DFT results

orthorhombic IrPTe (Pca2₁, orthorhombic); PBEsol; harmonic mean of the directional hole effective masses 0.419 m_0; G_Hill 106.7 GPa; E_VRH 265.2 GPa; polycrystalline Poisson's ratio ν (Hill average) 0.242; aggregate compressional wave velocity V_P 5.439 km s⁻¹
tetragonal Ga₅N₆Sc (P4̄m2, tetragonal); PBEsol; ε_s 11.2
akimotoite (MgSiO3) (R-3), +1.5% uniaxial strain along [1-100], other dimensions held; PBEsol; lowest optical phonon frequency at Γ (imaginary shown as negative) 272.9 1/cm; mean high-frequency relative permittivity 3.223; long-wavelength index of refraction (isotropic average) 1.795 [experiment: unstrained MgSiO3 (Pbca): electronic permittivity 2.66 (along c, 60 K, polarised infrared reflectance); unstrained MgSiO3 (enstatite (orthorhombic)): refractive index 1.65 (at 589 nm, single value)]
MgZn3S4 (P-43m); MACE-MPA-0+D3(BJ) (machine-learned potential); formation energy per atom -1.02 eV atom⁻¹
monoclinic Br₂HgI₂Pb (C2/m, monoclinic); DD-PBE0; calculated VBM–CBM gap 2.26 eV
orthorhombic Ge₃Pd₃Ti₂V (Amm2, orthorhombic); HSE03 (remark: not the ground state; doubtful); calculated VBM–CBM gap 0.00 eV
rhombohedral Al₂InN₅Sc₂ (R3̄m, rhombohedral); PET-MAD-S 1.6 (machine-learned potential); compression modulus 221 GPa
monoclinic Cs₂Pb₂Se₄Sr (C2/m, monoclinic), -1% (001) biaxial strain; PBEsol (remark: doubtful); ε_s 12.2